Crystal & Symmetry & Case & Functional & Remark & Result & lab value \\
\hline
Cs2Hg3I8 & Cm & - & revPBE & it relaxed far from the starting structure & lattice constant a 8.064 Å; b-axis lattice constant 23.773 Å; length of lattice vector c 9.072 Å; beta 110.48 deg & - \\
CaPtO3 & Cmcm & - & DFT (PBE) & - & volume 12 Å3/atom & volume 11.40 Å³/atom (diffraction) \\
GaSb & - & on the r2SCAN+rVV10 structure & r2SCAN+rVV10 with independent particles and HSE06's gap, where absorption reaches 1 per μm & - & theoretical optical band gap 0.94 eV & band gap 0.72 eV (cubic, 300 K) \\
β-pyrochlore CsOs2O6 & - & - & vdW-DF2 & - & volume 16 Å3/atom & - \\
δ-CsPbI3 & Pnma & on the r2SCAN+rVV10 structure & HSE06 with spin-orbit coupling & - & theoretical minimum direct band gap 2.53 eV & - \\
Cs2CO3 & P21/c & - & r2SCAN+D4 & - & volume 21 Å3/atom & volume 21.21 Å³/atom (diffraction) \\
α-ZrCr2 & - & - & BEEF-vdW & - & bulk modulus B 179 GPa & bulk modulus 162 GPa (C15) \\
Li2B4O7 & I41cd & - & RPBE & it relaxed far from the starting structure & lattice constant a 9.665 Å; length of lattice vector c 11.268 Å & a = 9.479, c = 10.29 Å (298 K, X-ray diffraction) \\
green phase BaEr2CuO5 & - & - & PBE+D3 & - & heat of formation -2.8 eV/atom & - \\
zircon-type BiVO4 & - & - & DFT-LDA & - & C33 304 GPa; C44 36.2 GPa; C66 8.7 GPa & - \\
cubic Cs2SnBr6 & - & on the r2SCAN+rVV10 structure & an optimally tuned hybrid with spin-orbit coupling & - & theoretical energy band gap 3.6 eV & - \\
tetragonal TlInTe2 & I4/mcm & - & DFT (PBE) & - & heat of formation -0.4 eV/atom & - \\